Computed values

Formula	Space group	Theory	Remark	Result	experiment
cubic BaLaAlTiO₆	F4̄3m	r2SCAN	-	ΔH_f -3.5 eV/atom	-
(123) orthorhombic Pt₆Cu₅As surface	Immm	r2SCAN	-	surface energy per unit area 1.5 J/m^2	-
tetragonal TaNi₁₂In₂Te₂	I4mm	r2SCAN	-	incompressibility 151 GPa	-
(112) tetragonal DyPaO₄ surface	I4₁/amd	r2SCAN	4f levels left out	ionization energy 6.6 eV	-
orthorhombic Ni₂SiP	Pbcm	r2SCAN	-	ΔH_f -0.4 eV/atom	-
CuV2O6	Pbam	HSE06	-	ΔH_f -2.0 eV/atom	-
monoclinic Sc₂Zr₃CoNi₄Sn₅	C2	r2SCAN	the magnetic order is undecided	magnetic moment 0.1 μB per atom	-
monoclinic TaMoSe₂S₂	P2/c	r2SCAN	-	D_calc 6.54 g/cm^3; energy above the convex hull of competing phases 23 meV/atom; cohesive energy 5.04 eV/atom; density of states at the Fermi energy 0.36 per eV per atom	-
IrPd20AgGe8Te6	Cm	r2SCAN	-	cell volume per atom 18 Å^3/atom	-
rhombohedral YSc₂Ru₅Si	R3̄m	r2SCAN	the magnetic order is undecided	maximum local moment m_max 0.73 μB; spontaneous magnetization 0.00 T; absolute spin polarisation at the Fermi level 0.00 %; energy of the lowest non-ferromagnetic order relative to the ferromagnetic state -1 meV per magnetic atom	-
orthorhombic BaGeN₂	Cmce	r2SCAN	-	G 28 GPa; E 77 GPa	-
trigonal Mg₇O₆(OH)F	P3̄m1	r²SCAN+rVV10	-	cell volume per atom 9 Å^3/atom	-
monoclinic tetraarsenic trisulfide	P2₁/m	HSE06	-	calculated band-gap energy 2.9 eV	-
zinc-blende cadmium(II) selenide	F4̄3m	r²SCAN+rVV10	-	incompressibility 54 GPa	CdSe (P63mc): bulk modulus 53.4 GPa
orthorhombic Ca₁₅OsO₁₆	Cmmm	r2SCAN	-	G 80 GPa; E 197 GPa	-
orthorhombic Mg₂Cd₂TeS₃	Pmn2₁	r²SCAN+rVV10	-	D_calc 3.97 g/cm^3; energy above the convex hull of competing phases 84 meV/atom; cohesive energy 3.34 eV/atom	-
tetragonal SnGe₅Si₂	I4̄	HSE06	-	calculated minimum vertical gap between the valence and conduction bands 0.98 eV; calculated band gap in the presence of spin-orbit coupling 0.67 eV; D_calc 4.78 g/cm^3; energy above the convex hull of competing phases 37 meV/atom	-
Sr2Ca2Ru2O9	P321	HSE06	-	ΔH_f -2.1 eV/atom	-
(110) tetragonal LiCu₂AsS₄ surface	I4̄	r2SCAN	may be polar	surface energy per unit area 0.5 J/m^2	-
K4Be3O5	C2/c	r2SCAN	-	ΔH_f -2.2 eV/atom	-
monoclinic BeZnP₄	P2₁/c	HSE06	-	calculated band-gap energy 1.9 eV	-
monoclinic TaSb₃O₈	Pc	r2SCAN	-	magnetic moment 0.0 μB per atom	-
tetragonal Sr₄As₂O	P4/nmm	r2SCAN	-	G 26 GPa; E 64 GPa	-
tetragonal Lu₂VN₂S₂	I4₁/acd	r2SCAN	the magnetic order is undecided	magnetic moment 0.1 μB per atom	-